Calculated properties

ordered Sn0.125Si0.875 [Cm], +4.5% uniaxial strain along [100] by r²SCAN → volume 22.2 Å³/atom
GeBi2STe3, sheet by HSE → calculated smallest direct gap 0.719 eV
Hf2ZrNbO8 [Pmm2] by MACE-MPA-0 (machine-learned potential) (remark: without LO-TO splitting) → highest zone-center phonon 672 cm-1
ordered Sn0.25Ge0.75Se [Pm] by HSE03 → calculated smallest direct gap 1.197 eV
AgThCuS3 [Cmcm], on the lattice of KThCuS3 by r²SCAN (remark: without LO-TO splitting) → highest zone-center phonon 310 cm-1
GeSn2N4 [P21/m], -2% uniaxial strain along [001] by GGA-PBEsol → electron effective mass 0.13 m_e
3C-AlN, +1.6% biaxial strain in the (001) plane by r²SCAN → lowest optical phonon at the zone centre (negative if imaginary) 639.2 cm⁻¹, mean electronic relative permittivity 4.284 [experiment: unstrained AlN (zinc blende, F-43m): electronic permittivity = 4.2]
fluorite-type CoSi2 [Fm-3m], -1% biaxial strain in the (001) plane by PET-OMat-S (machine-learned potential) → energy relative to the unstrained cell 2.328 meV/atom, mean in-plane stress, positive in tension -2.794 GPa
ordered PtGe0.25Si0.75 [Pm] by GGA-PBEsol → formation energy -0.68 eV/atom
ordered In0.5Al0.5N [Cm], +3.6% uniaxial strain along [010], other dimensions held by PBE+D3 → hole mass (harmonic mean over directions) 0.420 m_e
ordered BaZr0.5Ti0.5O3 [P4/mmm] by DFT-LDA → calculated band gap 2.12 eV [experiment: BaZr0.5Ti0.5O3 (alloy, Pm-3m): band gap = 3.3 eV (diffuse reflectance)]
HfAsI [P3m1], +1% biaxial strain in the (0001) plane by PET-OMAD-S+D3(BJ) (machine-learned potential) → volume 25.9 Å³/atom